First-principles data

C54 titanium disilicide
functional: PET-MAD-S 1.6 (machine-learned potential)
remark: without LO-TO splitting
top optical phonon: 426 cm⁻¹

rhombohedral ScLuO₃ in R3̄c
functional: SevenNet-0+D3(BJ) (machine-learned potential)
remark: without LO-TO splitting
top optical phonon: 628 cm⁻¹

cubic strontium titanium oxide, initialized in Pm-3m symmetry
functional: PBEsol
remark: without LO-TO splitting
top optical phonon: 533 cm⁻¹
experimental value: highest zone-centre phonon = 546 cm⁻¹ (cubic perovskite, earlier experimental reports)

hexagonal Li₆PBi in P6̄m2, (0001) plane strained biaxially by +1.5%
functional: PBE
remark: without LO-TO splitting
top optical phonon: 469 cm⁻¹

tetragonal zirconium germanate in I4̄m2, at a pressure of 6 GPa
functional: PBEsol
remark: without LO-TO splitting
top optical phonon: 750 cm⁻¹
experimental value: ZrGeO4 (I41/a) at ambient pressure: highest zone-centre phonon = 802 cm⁻¹ (powder, Raman spectroscopy)

orthorhombic AlB₂N₃ in Fmm2, at a pressure of 1 GPa
functional: r²SCAN+rVV10
remark: without LO-TO splitting
top optical phonon: 1228 cm⁻¹

Zn2SSe in P-4m2
functional: Stillinger-Weber (force field)
remark: without LO-TO splitting
top optical phonon: 441 cm⁻¹

trigonal MoAlN₂ in P3m1
functional: PET-OMAD-S (machine-learned potential)
remark: without LO-TO splitting
top optical phonon: 768 cm⁻¹

trigonal tellurium, (0001) plane strained biaxially by -1%
functional: PBE+D4
remark: without LO-TO splitting
top optical phonon: 135 cm⁻¹
experimental value: unstrained Te (crystalline tellurium (helical chains), P3121): highest zone-centre phonon = 144 cm⁻¹ (Raman spectroscopy)

trigonal PbCaSb₄O₁₂ in P3̄1m
functional: MACE-MPA-0 (machine-learned potential)
remark: without LO-TO splitting
top optical phonon: 643 cm⁻¹

orthorhombic FeIrNi₂ in Pmm2
functional: MACE-MPA-0 (machine-learned potential)
remark: without LO-TO splitting
top optical phonon: 248 cm⁻¹

SnS2, sheet, +0.75% biaxial strain in its plane
functional: PBE
remark: without LO-TO splitting
top optical phonon: 340 cm⁻¹

Sr2LaNbO6 in P4/mmm
functional: PBE
remark: without LO-TO splitting
top optical phonon: 771 cm⁻¹

Rb2TeI6 in Fm-3m
functional: revPBE+D3(BJ)
remark: without LO-TO splitting
top optical phonon: 163 cm⁻¹

WMoO6 in P21, +1.6% biaxial strain in the (001) plane
functional: PBEsol
remark: without LO-TO splitting
top optical phonon: 1011 cm⁻¹

InScN2 in P3m1
functional: SevenNet-l3i5 (machine-learned potential)
remark: without LO-TO splitting
top optical phonon: 591 cm⁻¹

cubic LiMgAuSn in F4̄3m
functional: r2SCAN
remark: without LO-TO splitting
top optical phonon: 302 cm⁻¹

rocksalt niobium mononitride, at a pressure of 1.5 GPa
functional: PET-OMAD-S (machine-learned potential)
remark: without LO-TO splitting
top optical phonon: 445 cm⁻¹

monoclinic Hf₃GeSi₂N₈ in Pm
functional: PET-OMAD-S (machine-learned potential)
remark: without LO-TO splitting
top optical phonon: 941 cm⁻¹

orthorhombic AgCuRu₂ in Pmmm
functional: PBEsol
remark: without LO-TO splitting
top optical phonon: 239 cm⁻¹

Ge₂PBr, 2D sheet
functional: MACE-MPA-0 (machine-learned potential)
remark: without LO-TO splitting
top optical phonon: 355 cm⁻¹

Mo3InTe3 in P63/m
functional: PET-OMAD-S (machine-learned potential)
remark: without LO-TO splitting
top optical phonon: 268 cm⁻¹

rhombohedral SnPbSi₆ in R3m
functional: PBE
remark: without LO-TO splitting
top optical phonon: 427 cm⁻¹

ZnCu2 in I4/mmm, +2% biaxial strain in the (001) plane, other dimensions held
functional: PBE
remark: without LO-TO splitting
top optical phonon: 169 cm⁻¹